Calculated properties

We ran SevenNet-0 (machine-learned potential) on Mn₂As [P6̄2m] and found that its atomic volume is 13.5 Å³ per atom. In the lab, Mn2As (P4/nmm) shows a volume of 14.86 Å³/atom (diffraction). When BiSbO₄ [P4̄m2] is calculated with PBE+D3, the mean density of states in a window of roughly ±0.2 eV centred on EF is 0.251 states/eV per atom. We ran HSEsol on Cr₄OSe₃Cl₄ [Pmm2] (on the lattice of Cr4OS3Cl4) and found that its net magnetization is 1.01 μB/atom. When YInSc₅N₇ [Cm] (+2% biaxial strain in the (001) plane, other dimensions held) is calculated with PBEsol, the mean nearest-neighbour (NN) spacing is 2.244 angstrom, the smallest first-neighbour distance of yttrium is 2.360 angstrom and the longest Y bond length in the first coordination shell is 2.375 angstrom. We ran LDA on As₂AlB₃N₆ [P3m1] (at 8 GPa) and found that its calculated VBM–CBM gap is 0.00 eV. We ran WC on ordered PtGe₀.₁₂₅Si₀.₈₇₅ [Pm] and found that its mean density of states in a window of roughly ±0.4 eV centred on EF is 0.255 states/eV per atom. We ran GLLB-SC on Zn₂SnGeN₄ [Pc] (-1.5% biaxial strain in the (010) plane) and found that its electron band mass is 0.13 m_0. When LiCa₄GaAs₄ [Cm] (+1.6% uniaxial strain along [001]) is calculated with PBE, the energy difference ΔE with respect to the unstrained lattice is 0.825 meV per atom and the longitudinal stress in uniaxial tension (+) or compression (−) is 0.689 GPa. When MgNiO₂ [Fd3̄m] (on the lattice of FeNiO2) is calculated with PW91, the net magnetization is 0.50 μB/atom. We ran PBEsol on SbNbO₄ [I4̄m2] and found that its ΔEf is -2.01 eV atom⁻¹. When WMo₂VS₈ [Pmm2] is calculated with GFN1-xTB (tight binding), the mean density of states in a window of roughly ±0.4 eV centred on EF is 0.440 states/eV per atom. When CdHg₃S₃Te [Pmm2] is calculated with r2SCAN, the mean density of states in a window of roughly ±0.2 eV centred on EF is 0.336 states/eV per atom. When orthorhombic perovskite BaTiO₃ (-1% biaxial strain in the (100) plane) is calculated with PET-OMAD-S (machine-learned potential), the energy difference ΔE with respect to the unstrained lattice is 1.492 meV per atom and the ⟨σ∥⟩ (tension positive) is -1.871 GPa. We ran optB88-vdW on TaV₂ReS₈ [P2/m] (on the lattice of TaW2ReS8) and found that its mean density of states in a window of roughly ±0.4 eV centred on EF is 0.644 states/eV per atom. We ran MACE-MPA-0 (machine-learned potential) on LiGaSiO₄ [C2/m] and found that its ΔEf is -2.39 eV atom⁻¹. When ordered Hf₀.₇₅Ti₀.₂₅N [P2₁/m] (+2.4% biaxial strain in the (100) plane) is calculated with PBEsol, the a-axis length is 6.160 angstrom, the lattice parameter b is 3.215 angstrom, the unit cell dimension c is 9.086 angstrom, the mass per unit volume is 11.80 g cm⁻³, the mean nearest-neighbour (NN) spacing is 2.209 angstrom and the smallest first-neighbour distance of titanium is 2.178 angstrom.